First-principles data

DFT (r2SCAN) gives hexagonal ZrNb4N6 [P6322] (spin polarization neglected) a heat of formation of -1.4 eV/atom.
r²SCAN+rVV10 predicts that AlMoO3(PO4) [R-3m] has a heat of formation of -2.4 eV/atom.
DFT (r2SCAN) predicts that trigonal Pd2Au3 [P-3m1] has a heat of formation of -0.1 eV/atom.
r²SCAN+rVV10 gives tetragonal RbMnAs [P4/nmm] a heat of formation of -0.7 eV/atom.
DFT (r2SCAN) gives trigonal NiAl3Ge3 [P-3m1] a heat of formation of -0.2 eV/atom.
DFT (r2SCAN) gives triclinic MgGaIrO5 [P-1] a heat of formation of -1.7 eV/atom.
r²SCAN+rVV10 predicts that trigonal indium antimonide [P-3m1] has a heat of formation of -0.1 eV/atom. In experiments on InSb (F-43m), the formation enthalpy is -30.5 kJ/mol.
DFT (r2SCAN) gives monoclinic BaMnSc2S5 [P21/m] a heat of formation of -2.0 eV/atom.
DFT (r2SCAN) gives monoclinic Ti4Ru3Cu3 [P21/m] a heat of formation of -0.5 eV/atom.
r²SCAN+U predicts that orthorhombic CaNiIn2O5 [Cmcm] has a heat of formation of -2.1 eV/atom.
DFT (r2SCAN) predicts that hexagonal Cu3Nb2O6 [P6/mmm] (spin polarization neglected) has a heat of formation of -1.8 eV/atom.
r²SCAN+rVV10 predicts that Zr2SnS6 [C2/m] has a heat of formation of -1.3 eV/atom.
DFT (r2SCAN) gives Ga7C [P63/mmc] a heat of formation of 0.3 eV/atom.
r²SCAN+rVV10 gives Y2ZrGeSe6 [P21/c] (no spin) a heat of formation of -1.5 eV/atom.
hybrid DFT (HSE06) gives LiFeO2 [Fdd2] a heat of formation of -1.8 eV/atom. Measurements on LiFeO2 (alloy, Fm-3m) find a formation enthalpy of -750.7 kJ/mol (solution calorimetry).
r²SCAN+U+rVV10 predicts that Co2B6O9ClF2(NO3) [P3] has a heat of formation of -2.1 eV/atom.
r²SCAN+U predicts that monoclinic Cs2PbFeI5F [Cm] has a heat of formation of -1.3 eV/atom.
DFT (r2SCAN) predicts that SrScCoRuAg [P1] has a heat of formation of -0.3 eV/atom.
DFT (r2SCAN) predicts that tetragonal manganese orthosilicate [I4/mmm] has a heat of formation of -2.1 eV/atom. When Mn2SiO4 (tephroite, Pnma) is measured, the formation enthalpy is -1678.5 kJ/mol (298 K).
r²SCANh gives monoclinic lead titanate [P2/c] a heat of formation of -2.5 eV/atom. Experimentally, PbTiO3 (distorted CaTiO3 type, P4mm) has a formation enthalpy of -286.5 kcal/mol (298 K).
r²SCAN+rVV10 predicts that monoclinic Sn2RuSe6 [C2/m] has a heat of formation of -0.4 eV/atom.
DFT (r2SCAN) gives monoclinic Tl2InTaS5 [P21] a heat of formation of -0.8 eV/atom.
r²SCAN+U+rVV10 predicts that monoclinic FeSeF7 [C2/c] has a heat of formation of -2.1 eV/atom.
DFT (r2SCAN) predicts that orthorhombic Ti3Si4 [Cmcm] has a heat of formation of -0.6 eV/atom.
r²SCAN+U+rVV10 predicts that monoclinic Ta2MoO7 [Cm] has a heat of formation of -2.8 eV/atom.
r²SCAN+rVV10 gives tetragonal TiTaBi2 [P4/nmm] a heat of formation of 0.0 eV/atom.
r²SCAN+rVV10 predicts that CoNi2Zn2P2S2 [P3m1] has a heat of formation of -0.6 eV/atom.
DFT (r2SCAN) gives Sc4InN5 [P4/nmm] a heat of formation of -1.7 eV/atom.
DFT (r2SCAN) predicts that orthorhombic Ta3CoB4 [Pnma] has a heat of formation of -0.7 eV/atom.
r²SCAN+rVV10 predicts that triclinic MgSO3·5H2O [P1] has a heat of formation of -1.3 eV/atom.
DFT (r2SCAN) gives cubic Zr4CN3 [Pm-3m] a heat of formation of -1.7 eV/atom.
r²SCAN+rVV10 gives Y3Nb5S13 [C2/m] (no spin) a heat of formation of -1.7 eV/atom.